{"compound": "Na2MnO3", "space_group": "C2/m, #12", "system": "wavelength: 214", "method": "HSE", "real part of the complex refractive index at 214 nm from HSE06 bands": 1.96, "Δn at 214 nm (HSE06 bands)": 0.332}
{"compound": "Ni2In3", "space_group": "P-3m1, #164", "method": "r²SCAN", "volume [Å³ per atom]": 17.6, "lab value": "volume = 17.65 Å³/atom (diffraction)"}